{"formula": "monoclinic BiSbSeTe₂", "sg": "P2/m", "case": "ultrathin sheet, 1 layer", "xc": "rev-vdW-DF2", "electron affinity [eV]": 4.60}
{"formula": "Si2CGe", "sg": "P3m1", "case": "(11-20) surface, 3.5 Å film", "xc": "RPBE", "electron affinity [eV]": 4.04}
{"formula": "GeSb2Se2Te2", "sg": "R3m", "case": "neutral Te vacancy (3-fold site), 28-atom cell", "xc": "HSE06@PBE", "calculated widest gap near the Fermi level [eV]": 0.401, "calculated gap between filled and empty levels [eV]": 0.401}
{"formula": "orthorhombic SnSi₂Ge₃", "sg": "Cmc2₁", "xc": "GFN1-xTB (tight binding)", "bulk modulus [GPa]": 76}
{"formula": "purple gold (Al₂Au)", "case": "point defect Pt(Au), 1 in 8", "xc": "LDA (VWN)", "density of states within about 0.4 eV of the Fermi level [states/eV per atom]": 0.318}
{"formula": "rhombohedral Sn₂SSe", "sg": "R-3m", "xc": "DFT-PBEsol", "lattice constant a [Å]": 4.136, "lattice constant c [Å]": 20.24}
{"formula": "monoclinic BaSr₂CdFe₂O₆", "sg": "Cm", "xc": "vdW-DF-cx", "formation energy [eV per atom]": -2.14}
{"formula": "LaNbO4", "sg": "I41/a", "xc": "WC", "volume [Å³ per atom]": 13.9, "measured": "LaNbO4 (C2/c): volume 13.95 Å³/atom (diffraction)"}
{"formula": "TiAu2", "sg": "I4/mmm", "case": "(001) surface, 4.2 Å film", "xc": "DFT-PBE", "net magnetic moment [μB per atom]": 0.47}
{"formula": "tetragonal Ta₂V", "sg": "I4/mmm", "case": "(1 1 0) slab, 6.7 Å film", "xc": "DFT-PBE", "remark": "doubtful: it includes the strain energy of another functional's geometry", "surface energy [J/m²]": 2.37}
{"formula": "AlInTeSe", "case": "ultrathin sheet", "xc": "DFT (r2SCAN)", "remark": "doubtful", "electron affinity [eV]": 3.71}
{"formula": "orthorhombic CoPt", "sg": "Pmma", "case": "(0 0 1) slab, 18.2 Å film", "xc": "DFT-PBEsol", "surface energy [J/m²]": 2.12}
{"formula": "hexagonal RbLiO", "sg": "P6₃/mmc", "case": "point defect Ni(Li), 1 in 8", "xc": "DFT-PBEsol", "net spin moment of the cell [μB]": 1.042, "largest spin moment on one atom [μB]": 0.890}
{"formula": "rhombohedral ZnSiN₂ (zinc silicon nitride)", "sg": "R3m", "case": "neutral point defect V(N) (next to 1 Si), 28-atom cell", "xc": "DFT-PBE", "largest shift of a host atom [Å]": 0.276}
{"formula": "Pb5Se4Te", "sg": "C2/m", "case": "neutral Se vacancy (site 1 of 2), 30-atom cell", "xc": "DFT-PBEsol", "remark": "doubtful", "calculated widest gap near the Fermi level [eV]": 0.203}
{"formula": "B2 CoFe", "sg": "Pm-3m", "case": "neutral point defect V(Fe), 32-atom cell, Co-rich", "xc": "DFT-PBE", "formation energy [eV]": 1.60}
{"formula": "cubic AgCo₃", "sg": "Pm-3m", "case": "(1 1 1) slab, 4.3 Å film", "xc": "DFT-PBE", "density of states within about 0.2 eV of the Fermi level [states/eV per atom]": 0.898, "spin polarisation near the Fermi level [%]": -65.27, "largest spin moment on one atom [μB]": 1.873}
{"formula": "Ge2BiSbTe5", "sg": "Cm", "case": "(010) surface, 12.3 Å film", "xc": "DFT (r2SCAN)", "ionization potential [eV]": 4.71}
{"formula": "tetragonal Nb₂Ru₃Co₃", "sg": "P-4m2", "case": "point defect Au(Ru) (next to 4 Co, 4 Nb and 4 Ru), 16.7% Au", "xc": "DFT (LDA)", "density of states within about 0.4 eV of the Fermi level [states/eV per atom]": 1.011}
{"formula": "tetragonal LaRh₂As₂", "sg": "P4/nmm", "case": "(1 0 0) slab, 4.3 Å film", "xc": "DFT (r2SCAN)", "remark": "doubtful: it includes the strain energy of another functional's geometry", "surface energy [J/m²]": 1.06}
{"formula": "Ga2AlAs2Sb", "sg": "P3m1", "case": "(11-20) surface, 10.4 Å film", "xc": "rSCAN", "remark": "doubtful: it includes the strain energy of another functional's geometry", "surface energy [J/m²]": 0.62}
{"formula": "orthorhombic CoPd", "sg": "Pmmm", "case": "(1 1 0) slab, 6.4 Å film", "xc": "MEAM (force field)", "surface energy [J/m²]": 1.73}
{"formula": "Na2MnCl4", "sg": "Pbam", "case": "(010) surface, 17.6 Å film", "xc": "DFT (r2SCAN)", "electron affinity [eV]": 2.61}
{"formula": "monoclinic tungsten diphosphide", "case": "(1 1 0) slab, 11.6 Å film", "xc": "DFT (LDA)", "density of states within about 0.2 eV of the Fermi level [states/eV per atom]": 0.469}